First-principles data

Measurements on Ti2N (P42/mnm) find a formation enthalpy of -397.4 kJ/mol (handbook value quoted as experimental). According to vdW-DF, anti-rutile Ti₂N has a heat of formation of -1.46 eV per atom.
According to HSE06, Mg2HgZnTe4 (P-4m2) (remark: doubtful: it includes the strain energy of another functional's geometry) has a heat of formation of -0.73 eV per atom.
According to MS-B86bl, hexagonal Al₃Cu₂Sr (P6/mmm, #191) has a heat of formation of -0.28 eV per atom.
According to r2SCAN, trigonal WPtPbO₆ (P312, #149) has a heat of formation of -1.51 eV per atom.
According to HSE06, tetragonal IrRh₂Sb (I4/mmm, #139) has a heat of formation of -0.18 eV per atom.
According to SevenNet-0 (machine-learned potential), orthorhombic PtCs₂F₂Br₂ (Pmm2, #25) has a heat of formation of -1.65 eV per atom.
At the mBEEF level, orthorhombic ZnBe₃RbPAs₂ (Pmm2, #25) shows a heat of formation of -0.33 eV per atom.
At the r2SCAN level, rhombohedral Zn₃Cd₂S₄Te (R3m, #160) shows a heat of formation of -0.77 eV per atom.
According to LDA, monoclinic HgPbSnO₂Cl₂ (Cm, #8) (remark: doubtful: it includes the strain energy of another functional's geometry) has a heat of formation of -1.18 eV per atom.
According to PBEsol, orthorhombic Ga₆RuFe (Pmn2₁, #31) has a heat of formation of -0.32 eV per atom.
According to HSE06, Tl3CO3F (P63/m) has a heat of formation of -1.29 eV per atom.
At the rev-vdW-DF2 level, rhombohedral SnWS₂Se₂ (R3m, #160) (remark: doubtful: it includes the strain energy of another functional's geometry) shows a heat of formation of -0.33 eV per atom.
According to PBEsol, tetragonal ZnHg₂PbTe₄ (P4̄m2, #115) has a heat of formation of -0.16 eV per atom.
At the PET-MAD-S 1.6 (machine-learned potential) level, orthorhombic CuYSrSe₃ (Cmcm, #63) shows a heat of formation of -1.81 eV per atom.
At the r2SCAN+rVV10 level, TaIrNi (Imm2) (remark: doubtful: it includes the strain energy of another functional's geometry) shows a heat of formation of -0.46 eV per atom.
At the r2SCAN level, rhombohedral PbSn₂Au₃ (R32, #155) shows a heat of formation of -0.12 eV per atom.
At the PBEsol level, ScIn3O6 (P-6m2) shows a heat of formation of -2.09 eV per atom.
According to PBEsol, monoclinic In₄GaBAs₆ (Cm, #8) has a heat of formation of -0.04 eV per atom.
At the r2SCAN level, monoclinic WVGe₂Si₂ (C2/m, #12) shows a heat of formation of -0.14 eV per atom.
At the revTPSS level, GaAl2B2Sb5 (R3m) (remark: doubtful: it includes the strain energy of another functional's geometry) shows a heat of formation of 0.26 eV per atom.
At the LDA level, hexagonal TaMoC₂ (P6₃/mmc, #194) shows a heat of formation of -0.24 eV per atom.
According to SevenNet-l3i5 (machine-learned potential), monoclinic Zn₄Cd₂SOTe₄ (C2, #5) has a heat of formation of -0.55 eV per atom.
According to r2SCAN, cubic TiCu₃LiSe₄ (P4̄3m, #215) has a heat of formation of -0.83 eV per atom.
According to MS2, tetragonal Zn₄SSeTe₂ (I4̄2m, #121) (remark: doubtful: it includes the strain energy of another functional's geometry) has a heat of formation of -0.52 eV per atom.
At the r2SCAN+D3(BJ)-ATM level, cubic AlLiK₂H₆ shows a heat of formation of -0.39 eV per atom.
According to r2SCAN+rVV10+SOC, orthorhombic AgYSrS₂Se (Cmcm, #63) has a heat of formation of -1.85 eV per atom.
According to r2SCAN, CdP4 (P21/c) has a heat of formation of -0.14 eV per atom.
At the PBEsol level, Hf2Ti2CN3 (Pmm2) shows a heat of formation of -1.66 eV per atom.
At the PBEsol level, TaMo3 (Cmcm) shows a heat of formation of -0.12 eV per atom.
At the PBEsol level, orthorhombic In₂Mg₂I₃BrCl₂ (Fmmm, #69) shows a heat of formation of -1.13 eV per atom.
At the PET-MAD-S 1.6 (machine-learned potential) level, Ti3MoGe2 (P4/mmm) shows a heat of formation of -0.48 eV per atom.
According to rev-vdW-DF2, hexagonal Al₂PtRhTi₂ (P6̄m2, #187) has a heat of formation of -0.85 eV per atom.